BiSc2GaN4 in C2/m
functional: GGA-PBEsol
mean Bi-site bond distance (CN = 6): 2.449 Å

monoclinic SrC2N2Te2 in C2/c
functional: GGA-PBEsol
remark: doubtful
directionally averaged hole effective mass (harmonic mean): 1.173 mₑ

monoclinic SnSSe in Cm, ε_biax = +0.8% in the (001) plane
functional: PBE+D3(BJ)
electron band mass: 0.40 mₑ

hexagonal tungstia in P6/mmm, 20 GPa
functional: GLLB-SC
calculated band gap: 2.32 eV
experiment: WO3 (P6/mmm): band gap 2.81 eV (nanostructure, UV-vis diffuse reflectance)

rhombohedral Bi2RuFeO6 in R3
functional: GGA-PBEsol
magnetic moment: 0.39 μB/atom

antiperovskite Ca3SnO in Pm-3m, applied [001]–[110] shear of +6.75%
functional: r²SCAN
strain energy: 17.77 meV per atom
shear stress τ: 3.745 GPa

Sb2AsPO10 in C2, -2.25% uniaxial strain along [001]
functional: PET-OMAD-S (machine-learned potential)
strain energy: 4.519 meV per atom
longitudinal stress in uniaxial tension (+) or compression (−): -4.957 GPa

Cs2RbInF6 in Fm-3m, -4.5% uniaxial strain along [111]
functional: GGA-PBEsol
remark: doubtful
directionally averaged hole effective mass (harmonic mean): 1.782 mₑ

orthorhombic CrCoP in Pmn21
functional: GGA-PBE
mean atomic volume: 11.2 Å³/atom

Ba2CaMoO6 in Fm-3m, +3% biaxial strain in the (001) plane, other dimensions held
functional: GGA-PBE
average nearest-neighbour interatomic distance: 2.203 Å
minimum distance from Ba to its nearest neighbors: 3.042 Å
maximum distance from Ba to its first-shell neighbors: 3.085 Å

cubic CuZnH3 in Pm-3m
functional: r²SCAN
mean atomic volume: 8.5 Å³/atom

trigonal Cd3S2Se in P3m1, under uniaxial strain of -1% in the [0001] direction
functional: HSE06@PBE
calculated direct band gap: 1.507 eV

rhombohedral MgNiO2 in R-3m, ε_biax = +1.2% in the (0001) plane
functional: GGA-PBEsol
mean atomic volume: 9.2 Å³/atom

trigonal Sn2HfS6 in P-3m1, ε_biax = -2% in the (0001) plane
functional: r2SCAN+D3(BJ)
electron band mass: 0.52 mₑ

tetragonal Hg2TiMnO6 in P4/mmm
functional: GGA-PBE
density: 8.647 g/cm3
average nearest-neighbour interatomic distance: 2.064 Å
unit-cell parameter a: 3.879 Å
length of lattice vector c: 7.660 Å
mean Hg-site bond distance (CN = 12): 2.731 Å

tetragonal TlInSSe in P4/mmm, ε_biax = +3.6% in the (100) plane
functional: PET-MAD-S 1.6 (machine-learned potential)
strain energy: 14.73 meV per atom
⟨σ∥⟩ (tension positive): 2.582 GPa

orthorhombic magnesium difluoride in Imma, relaxed from C2/m
functional: LDA
remark: doubtful: it includes the strain energy of another functional's geometry
energy relative to the Imma phase: -0.02 meV per atom

monoclinic Nb4AsP3 in C2, ε_biax = +1.5% in the (010) plane
functional: r²SCAN
remark: doubtful
near-Fermi-level density of states (DOS, window half-width ≈ 0.2 eV): 0.106 states/eV per atom

orthorhombic CrNiB3 in Cmcm
functional: GGA-PBE
formation enthalpy: -0.32 eV/atom

chalcopyrite magnesium silicon nitride in I-42d, ε_biax = +0.75% in the (001) plane
functional: GGA-PBE
strain perpendicular to the (001) plane: -1.144 %

trigonal W2GeSiO8 in P3m1
functional: MACE-MPA-0 (machine-learned potential)
mean atomic volume: 23.1 Å³/atom

PtCoSe2 in R-3m
functional: GGA-PBE
density: 9.318 g/cm3
average nearest-neighbour interatomic distance: 2.361 Å
unit-cell parameter a: 3.386 Å
length of lattice vector c: 22.19 Å
mean Se-site bond distance (CN = 4): 2.361 Å

4H-Si in P63/mmc
functional: GGA-PBE
electron band mass: 0.33 mₑ
experiment: Si (phase not stated): electron mass 0.19 m_e (smallest effective mass)

NiO in R-3m, +1% uniaxial strain along [11-20]
functional: rigid-ion Morse (force field)
mean atomic volume: 9.2 Å³/atom
experiment: unstrained NiO (Fm-3m): volume 9.11 Å³/atom (diffraction)